DFT results

LaPtGe2Si (I4mm) was studied in r2SCAN+SOC, where its volume per atom equals 19.6 Å³ per atom.
BaPt2Cu3 (P6/mmm) was studied in r2SCAN+SOC, where its volume per atom equals 17.8 Å³ per atom.
Within MACE-MPA-0 (machine-learned potential), LaPtGe3 (I4mm) (uniaxially strained by -1.5% along [001]) is found to have a volume per atom of 20.6 Å³ per atom.
TlCdRhCl6 (P312) (biaxially strained by +1% in the (10-10) plane) was studied in r²SCAN, where its volume per atom equals 28.8 Å³ per atom.
Al2O3 (P63/mmc) was studied in AM05, where its volume per atom equals 9.2 Å³ per atom. In experiments on Al2O3 (R-3c), the volume is 8.50 Å³/atom (diffraction).
Mg5InAl (P4/mmm) was studied in r2SCAN+D3(BJ), where its volume per atom equals 22.7 Å³ per atom.
Within r²SCAN, SrCd2H6 (P-31m) is found to have a volume per atom of 14.2 Å³ per atom.
Ba2HgIn (Fm-3m) was studied in GGA-PBEsol, where its volume per atom equals 35.4 Å³ per atom.
Within LDA, wolframite-type scandium orthotantalate (uniaxially strained by -3% along [010]) is found to have a volume per atom of 11.2 Å³ per atom.
Within MACE-MPA-0 (machine-learned potential), PbGeTe4 (I422) (biaxially strained by +1% in the (001) plane) is found to have a volume per atom of 31.5 Å³ per atom.
Within MACE-MPA-0 (machine-learned potential), ZnHg3Te4 (R3m) is found to have a volume per atom of 35.2 Å³ per atom.
Cs2RbIrO6 (Fm-3m) was studied in GGA-PBEsol, where its volume per atom equals 18.9 Å³ per atom.
Ti2CoP (Amm2) was studied in SevenNet-0 (machine-learned potential), where its volume per atom equals 13.8 Å³ per atom.
CdMgZn3S2Te3 (Cm) was studied in r²SCAN, where its volume per atom equals 26.7 Å³ per atom.
Within GGA-PBEsol, RbBaAs (P6_3/mmc) is found to have a volume per atom of 33.4 Å³ per atom.
Within HSE06+D3(BJ), gold(II) fluoride (Cmce) is found to have a volume per atom of 16.2 Å³ per atom.
HfSi5C4Ge2 (P3m1) was studied in LAK, where its volume per atom equals 14.5 Å³ per atom.
Na2CaGeCl6 (R3) (pressure: 0.5 GPa) was studied in GGA-PBEsol, where its volume per atom equals 24.9 Å³ per atom.
Within HSE, Sn3Si3N8 (R-3m) is found to have a volume per atom of 10.5 Å³ per atom.
Mg2ZrTi3O10 (Cm) was studied in rigid-ion Morse (force field), where its volume per atom equals 12.2 Å³ per atom.
Within r²SCAN, ZrTiGe (I4/mmm) is found to have a volume per atom of 18.1 Å³ per atom.
KInS (P2_1/m) (biaxially strained by +1% in the (001) plane) was studied in PET-OMat-S (machine-learned potential), where its volume per atom equals 32.8 Å³ per atom.
Within r²SCAN, RbBrF2 (R-3m) (biaxially strained by -0.75% in the (0001) plane) is found to have a volume per atom of 26.9 Å³ per atom.
Mg2CdHg4S7 (R3m) (biaxially strained by +0.5% in the (0001) plane) was studied in GGA-PBEsol, where its volume per atom equals 24.6 Å³ per atom.